Within HSE06, Ca2Zr7O16 [P-1] is found to have a calculated bandgap energy of 5.32 eV.
ordered Cd0.5Zn0.5Sb1.5As0.5 [P4_1] was studied in r2SCAN's bands fitted to HSE06's (with spin-orbit coupling), where its band-gap energy of the bands employed, from HSE06 with spin-orbit coupling (SOC) equals 0.68 eV.
Within r2SCAN, Nd2NiPdO5 [P4_1] (remark: 4f levels left out) is found to have a calculated Eg (direct) of 1.20 eV.
Ti5CuBi3 [P6_3/mcm] was studied in r2SCAN, where its magnetic moment equals 0.00 μB per atom.
LaZnAl3 [I4mm] was studied in r2SCAN, where its calculated bandgap energy equals 0.00 eV.
The (0 1 0) facet of Ca2Au5Zn5 [Pmmm] was studied in r2SCAN, where its surface energy σ equals 0.97 J/m².
Within r2SCAN, In3TaO6 [P312] is found to have a V/N of 17.3 Å3/atom.
Within r2SCAN, intrinsic part, bands filled at 300 K, MoOs3Al2 [P-3m1] is found to have a spin-Hall conductivity (SHC) at the r²SCAN level of 1 ħ/e S/cm and a SHC for spin along the spin-current direction (r2SCAN) of 45 ħ/e S/cm.
Within r2SCAN, the (012) surface of Al6WO12 [P1] (remark: may be polar) is found to have a surface energy σ of 1.71 J/m².
Within derived from perturbation theory for the dielectric response (r2SCAN), Pb7GeTe8 [Fm-3m] is found to have a largest principal refractive index of 5.13 and an average Born effective charge of Pb of 5.91 e.
The (0001) surface of BiMgSe2 [R-3m] was studied in r2SCAN+rVV10 (remark: perhaps lowered by a distortion), where its surface energy σ equals 0.35 J/m².
Within PBEsol, La2Y [P6_3/mmc] is found to have a ΔHf of 0.01 eV per atom.
Zr2Ru3Sb2 [R3m] was studied in r2SCAN, where its ΔHf equals -0.70 eV per atom.
Pt3SeS2 [C2/c] was studied in HSE06, where its calculated Eg (direct) equals 1.55 eV.
Li4Cu2Te3 [P-3m1] was studied in Meep, on r2SCAN+D4 with the gap of HSE06, where its extinction ratio of the wire grid at 193 nm equals 26.7 dB and its optical transmission through the wire-grid polarizer (WGP) at 193 nm equals 31 %.
SrGeO3 [Pm-3m] was studied in DD-r2SCANH with spin-orbit coupling, where its calculated bandgap energy equals 3.05 eV. In experiments on SrGeO3 (Pm-3m), the band gap is 2.7 eV (cubic perovskite).